DFT results

Calculations on Ba2AgAu4As3 (P-4m2) with DFT-HSE06 yield a volume of 23.3 Å³ per atom. Calculations on RbAu3Te2 (P-3m1) with optPBE-vdW (remark: doubtful: it relaxed to a cell whose proportions differ from the given one's by over 8%) yield a volume of 34.6 Å³ per atom. With MACE-MPA-0 (machine-learned potential), we obtain for Ga<sub>4</sub>AlP<sub>4</sub>Sb (Imm2) ((001)-plane biaxial strain: -2%) a volume of 22.0 Å³ per atom. With DFT-PBEsol, we obtain for Mg<sub>3</sub>Sr<sub>3</sub>As<sub>4</sub>P<sub>2</sub> (P-62m) (remark: doubtful: the cells may differ in a second way, such as a distortion that only some of them made, so their differences needn't come from the stated change) a volume of 24.4 Å³ per atom. With r²SCAN+D3(BJ), we obtain for HfSn<sub>2</sub>S<sub>4</sub>Se<sub>2</sub> (P-3m1) a volume of 23.9 Å³ per atom. Calculations on wurtzite CdS (uniaxial strain ∥ [0001]: +2%) with DFT-r2SCAN yield a volume of 25.6 Å³ per atom. When unstrained CdS (P63mc) is measured, the volume is 25.12 Å³/atom (diffraction). With PET-OMAD-S (machine-learned potential), we obtain for intermetallic Hf<sub>2</sub>WCu (P4/mmm) a volume of 17.3 Å³ per atom. Calculations on V2Mo (Fmmm) with PET-OMat-S (machine-learned potential) yield a volume of 14.2 Å³ per atom. With DFT-PBEsol, we obtain for lithium bismuth sulfide (Li<sub>3</sub>BiS<sub>4</sub>) (I-42m) a volume of 21.9 Å³ per atom. Calculations on sodium silver titanium sulfide (Na<sub>2</sub>Ag<sub>2</sub>TiS<sub>4</sub>) (C222) with DFT-r2SCAN yield a volume of 23.9 Å³ per atom. Calculations on SbAlO<sub>3</sub> (R3m) with DFT-r2SCAN yield a volume of 11.4 Å³ per atom. With PET-OMAD-S+D3(BJ) (machine-learned potential), we obtain for GaAlSeS (P3m1) ((0001)-plane biaxial strain: -1%) a volume of 21.2 Å³ per atom. Calculations on Sn2Si3Ge3 (Pm) with DFT-PBEsol yield a volume of 24.3 Å³ per atom. With r²SCAN+SOC, we obtain for TaV2SiC4 (P3m1) (-1% biaxial strain in the (10-10) plane) a volume of 11.6 Å³ per atom. With HSEsol+SOC, we obtain for cadmium zinc sulfide (Cd<sub>3</sub>Zn<sub>4</sub>S<sub>7</sub>) (R3m) a volume of 21.5 Å³ per atom. Calculations on In3Al3P2Sb4 (P3m1) (at 6 GPa) with DFT (LDA) yield a volume of 26.0 Å³ per atom. Calculations on AsF4 (P1) with rVV10 yield a volume of 14.3 Å³ per atom. Calculations on intermetallic Fe<sub>2</sub>CoPtNi<sub>2</sub> (P4mm) ((110)-plane biaxial strain: -0.8%) with HISS (remark: doubtful: it relaxed to a cell whose proportions differ from the given one's by over 8%) yield a volume of 13.1 Å³ per atom. Calculations on LaSc3S4 (Pm-3m) (+1.5% biaxial strain in the (001) plane) with DFT-r2SCAN yield a volume of 20.7 Å³ per atom. Calculations on magnesium cadmium zinc oxide (Mg<sub>2</sub>Cd<sub>3</sub>ZnO<sub>6</sub>) (C2) with mBEEF yield a volume of 17.2 Å³ per atom. Calculations on intermetallic Ti<sub>2</sub>Rh (I4/mmm) ((100)-plane biaxial strain: -1%) with DFT-r2SCAN yield a volume of 15.0 Å³ per atom. With SevenNet-l3i5 (machine-learned potential), we obtain for intermetallic MgRuGa (Pmmm) a volume of 19.6 Å³ per atom. With r²SCAN+rVV10, we obtain for SrN6 (Fddd) (at 5 GPa) a volume of 13.2 Å³ per atom. With DFT-r2SCAN, we obtain for intermetallic SrCu<sub>2</sub>Ag<sub>3</sub> (R3m) a volume of 19.1 Å³ per atom. With PET-OMat-S+D3(BJ) (machine-learned potential), we obtain for Sb<sub>4</sub>Se<sub>4</sub>Br<sub>3</sub>Cl (P3m1) a volume of 29.3 Å³ per atom. Calculations on scandium tin telluride (Sc<sub>3</sub>SnTe<sub>2</sub>) (Immm) with rev-vdW-DF2 yield a volume of 25.5 Å³ per atom. With SCAN+rVV10, we obtain for Cs<sub>2</sub>ThCl<sub>4</sub>Br<sub>2</sub> (C2/m) a volume of 34.4 Å³ per atom. With DFT-PBEsol, we obtain for intermetallic AuPt (Pmmn) a volume of 16.0 Å³ per atom. Calculations on mercury zinc sulfide (Hg<sub>4</sub>ZnS<sub>5</sub>) (I-4m2) (uniaxial strain ∥ [100]: +1%) with Stillinger-Weber (force field) yield a volume of 24.0 Å³ per atom. With DFT-r2SCAN, we obtain for francium manganese chloride (FrMnCl<sub>3</sub>) (P6<sub>3</sub>/mmc) (remark: not the ground state) a volume of 29.9 Å³ per atom. With PET-MAD-S 1.6 (machine-learned potential), we obtain for BaCaTe2 (R3m) a volume of 37.8 Å³ per atom. Calculations on Sc2Y (P6/mmm) with DFT (LDA) yield a volume of 24.7 Å³ per atom.